When cubic boron arsenide is calculated with DFT (r2SCAN), the average volume per atom is 13.7 Å3/atom. Measurements on BAs (F-43m) find a volume of 13.63 Å³/atom (diffraction).
We ran HSEsol on RbPSe6 (Pca2_1) and found that its theoretical energy gap is 2.76 eV.
We ran vdW-DF2 on TbB4 (P4/mbm) and found that its incompressibility is 170 GPa. In the lab, TbB4 (P4/mbm) shows a bulk modulus of 176.1 GPa (powder, 295 K, diamond-cell XRD to 10 GPa).
When Eu3Sb4S9 (Pnma) is calculated with B3LYP (remark: it relaxed far from the starting structure), the average volume per atom is 27.2 Å3/atom. When it is measured, the volume is 24.77 Å³/atom (diffraction).
We ran r2SCANh on Heusler Mn2VGa and found that its total magnetic moment per atom is 1.25 μ_B/atom. Experiment gives it a saturation moment per atom of 0.45 μB (polycrystal, 5 K, SQUID VSM magnetisation).
When indium arsenide is calculated with r2SCAN+D3 (remark: without LO-TO splitting), the highest-frequency Γ mode without LO–TO splitting is 214 cm⁻¹. When it is measured, the highest zone-centre phonon is 217.4 cm⁻¹ (zincblende, 300 K, polarized micro-Raman).
When rutile osmium dioxide is calculated with B3LYP, the a-axis length is 4.551 Å and the c-axis lattice parameter is 3.201 Å. Experiment gives OsO2 (P42/mnm) a = 4.51, c = 3.19 Å (tetragonal).
When Pb5S2I6 (C2/m) is calculated with revPBE (remark: it relaxed far from the starting structure), the formation energy from the elements is -0.60 eV/atom.
When SmRh2 (Fd-3m) is calculated with r2SCAN+rVV10, the average volume per atom is 17.7 Å3/atom. Experiment gives it a volume of 17.86 Å³/atom (diffraction).
We ran HSEsol on cobalt diphosphide (P2_1/c) and found that its formation energy from the elements is -0.54 eV/atom.
We ran r2SCAN+D4 on Cu2ZnSnSe4 (I-42m) and found that its formation energy from the elements is -0.46 eV/atom. Experiment gives Cu2ZnSnSe4 (I-4) a formation enthalpy of -392 kJ/mol (calorimetry of direct synthesis from the elements).
We ran G0W0@HSE06 on bismuth selenoiodide (Pnma) (using the r2SCAN-rVV10 relaxed structure) and found that its theoretical energy gap is 2.45 eV. Measurements on it find a band gap of 1.32 eV (SbSI type).
When Ni3V2O8 (Cmce) is calculated with r2SCAN+D3, the average volume per atom is 10.4 Å3/atom. Experimentally, it has a volume of 10.74 Å³/atom (diffraction).
We ran LC-ωPBE on A-type praseodymium(III) oxide (P-3m1) (at the r2SCAN geometry) (remark: 4f levels left out) and found that its theoretical Eg (direct) is 10.96 eV.
We ran LAK on perovskite potassium nickel trifluoride (Pm-3m) and found that its shear modulus (isotropic average) is 45.8 GPa, its isotropic Young's modulus is 118 GPa, its Poisson's ratio (polycrystalline average) is 0.287, its C11 is 171 GPa, its C12 is 53.2 GPa and its C13 is 53.2 GPa. In the lab, KNiF3 (Pm-3m) shows a shear modulus of 45.6 GPa (perovskite, 298 K, Hill average of measured single-crystal constants, ultrasonic pulse) and a Poisson's ratio of 0.273 (perovskite, 298 K, Hill average of measured single-crystal constants, ultrasonic pulse).
When NiSO4·H2O (C2/c) is calculated with r2SCANh, the formation energy from the elements is -1.42 eV/atom.
We ran BLYP on RbTiO(PO4) (Pna21) and found that its theoretical energy gap is 2.98 eV. Experimentally, RbTiO(PO4) (Pna21) has an optical gap of 3.22 eV (along c, polarized transmission).
We ran optB88-vdW on Mn15Si26 (I-42d) and found that its a-axis length is 5.506 Å and its c-axis lattice parameter is 65.365 Å. In the lab, it shows a = 5.525 Å (298 K).
We ran HSEsol on A7 antimony and found that its C33 is 49.5 GPa, its C44 is 44.6 GPa and its C66 is 42.6 GPa. Measurements on it find a C33 of 42.7 GPa (trigonal, single crystal, 298 K, adiabatic), a C44 of 39.5 GPa (single crystal, 298 K) and a C66 of 34.2 GPa (single crystal, 298 K).
We ran RPBE on orthorhombic iron disilicide and found that its average volume per atom is 12.7 Å3/atom. In the lab, FeSi2 (Cmce) shows a volume of 12.54 Å³/atom (diffraction).
We ran PET-MAD (a learned potential that was trained on r2SCAN), at its own relaxed structure and not DFT's on Heusler Pd2HfAl (Fm-3m) and found that its formation energy from the elements is -0.83 eV/atom.
When EuIr2Si2 (I4/mmm) is calculated with DFT (PBE), the a-axis length is 4.115 Å and the c-axis lattice parameter is 10.190 Å. As measured, it has a = 4.084, c = 10.111 Å (300 K, synchrotron powder diffraction).
When inverse spinel magnesium ferrite (Imma) is calculated with rev-vdW-DF2, the formation energy from the elements is -1.85 eV/atom. When MgFe2O4 (magnesioferrite, inverse spinel, Fd-3m) is measured, the formation enthalpy is -1427 kJ/mol, or -2.1135 eV/atom (298 K).
When tetragonal BiOBr (P4/nmm) is calculated with r2SCAN+D3 (remark: without LO-TO splitting), the highest-frequency Γ mode without LO–TO splitting is 474 cm⁻¹.
When hexagonal Mn5Si3 (P63/mcm) is calculated with LAK, the average volume per atom is 13.3 Å3/atom. Measurements on it find a volume of 12.38 Å³/atom (diffraction).
When zircon-type cerium vanadate is calculated with revPBE+D3, the C33 is 268 GPa, the C44 is 38.8 GPa and the C66 is 9.6 GPa.
We ran r2SCAN0 on CoGa2O4 (Imma) and found that its spin moment of cobalt is 2.63 μ_B.
When cubic BaZrO3 (Pm-3m) is calculated with PET-OMAD, harmonic, on a structure that the potential relaxed and DFT didn't (remark: without LO-TO splitting), the highest-frequency Γ mode without LO–TO splitting is 485 cm⁻¹. In the lab, it shows a highest zone-centre phonon of 516 cm⁻¹ (cubic perovskite, single crystal, infrared reflectivity with Kramers-Kronig analysis).
We ran r2SCAN0 on aluminum arsenide and found that its static εr is 9.5. As measured, it has a static permittivity of 10.1 (zincblende, 298 K).
We ran r2SCAN0 on chromium germanium carbide MAX phase and found that its spin moment of chromium is 2.50 μ_B.
When gallium arsenide is calculated with r2SCAN+rVV10, the atomization energy per atom is 3.49 eV/atom. When GaAs (F-43m) is measured, the cohesive energy is 3.26 eV per atom.
When B2 ScIr (Pm-3m) is calculated with PET-MAD (a learned potential that was trained on r2SCAN), at its own relaxed structure and not DFT's, the average volume per atom is 16.6 Å3/atom. As measured, it has a volume of 16.48 Å³/atom (diffraction).